DFT results

Al4P2AsSb (No. 111), under uniaxial strain of -1.2% in the [110] direction by DFT-PBE -> energy difference ΔE with respect to the unstrained lattice 1.166 meV atom⁻¹, uniaxial normal stress (compression negative) -1.292 GPa
monoclinic Cu2SnS3 by PET-OMAD-S (machine-learned potential) -> enthalpy of formation -0.37 eV per atom; vs experimental value: formation enthalpy = -264 kJ/mol, or -0.456 eV per atom (from its formation enthalpy from sulphides)